Q: What does DFT (LDA) give for monoclinic GeSi2N4 (space group Cc, No. 9) (uniaxially strained by +1% along [010], zero transverse strain)?
A: The electron effective mass m* is 0.54 mₑ.

Q: What does MACE-MPA-0 (machine-learned potential) give for tetragonal CoPtNi2 (space group P4mm, No. 99)?
A: The G_Hill is 99.24 GPa, the modulus of elasticity (Hill average) is 258.7 GPa, the elastic stiffness c11 is 376.1 GPa, the elastic stiffness c12 is 107.8 GPa, the elastic stiffness c13 is 179.5 GPa and the elastic stiffness c33 is 290.2 GPa.

Experiment gives ZnO (P63mc) a highest zone-centre phonon of 551.7 cm⁻¹ (single crystal, 10 K, inelastic neutron scattering).
Task: estimate the rigid-ion Morse (force field) result for ZnO (space group P42/mnm) (remark: without LO-TO splitting).
Answer: highest-frequency Γ mode without LO–TO splitting 723 1/cm

In the lab, unstrained BiB3O6 (C2) shows a refractive index of 1.784 (single crystal, at 1064 nm, middle principal value, 298 K). In the lab, unstrained BiB3O6 (monoclinic, C2) shows an electronic permittivity of 2.9 (single crystal, along b, 300 K, polarized IR reflectivity).
Q: What does DFT-PBEsol give for α-bismuth triborate (uniaxially strained by -2.4% along [001], zero transverse strain)?
A: The lowest optical phonon frequency at Γ (imaginary shown as negative) is 125.4 1/cm, the direction-averaged optical dielectric constant is 3.506 and the orientationally averaged refractive index in the long-wavelength limit is 1.873.

Q: What does DFT (r2SCAN) give for niobium?
A: The electronic DOS in a window of about ±0.2 eV centered on the Fermi energy is 1.472 states/eV per atom and the Fermi-surface average of v_F is 5.754 10⁵ m/s.

Q: What does LDA+U give for monoclinic BST50 (space group Pm, No. 6) (remark: doubtful)?
A: The reciprocal of the direction-averaged inverse hole effective mass is 1.415 mₑ.

Experiment gives SiO2 (Fd-3m) a volume of 15.04 Å³/atom (diffraction).
Task: estimate the DFT-PBE result for SiO2 (space group Fd-3m) (remark: doubtful).
Answer: volume per atom 17.3 Å³ per atom

In the lab, SiC (phase not stated) shows a bulk modulus of 214 GPa (polycrystal, ultrasonic).
Q: What does SevenNet-0 (machine-learned potential) give for trigonal silicon carbide (space group P3m1, No. 156)?
A: The bulk modulus is 206 GPa.

Task: estimate the HSE06@PBE result for γ-Zn3P2O8 (space group P21/c, No. 14).
Answer: theoretical energy band gap 5.66 eV

Q: What does hybrid DFT (HSE06) give for tetragonal PbTiO3 (space group P4mm) (at 16 GPa)?
A: The theoretical energy band gap is 2.68 eV.

Q: What does DFT-PBE give for tetragonal FePt2Ni9 (space group P4/mmm, No. 123) (uniaxial strain ε = -2% along [001])?
A: The volume per atom is 11.8 Å³ per atom.

Task: estimate the PET-OMat-S (machine-learned potential) result for CsKCr4As4 (space group C2/m) (remark: without LO-TO splitting).
Answer: highest-frequency Γ mode without LO–TO splitting 338 1/cm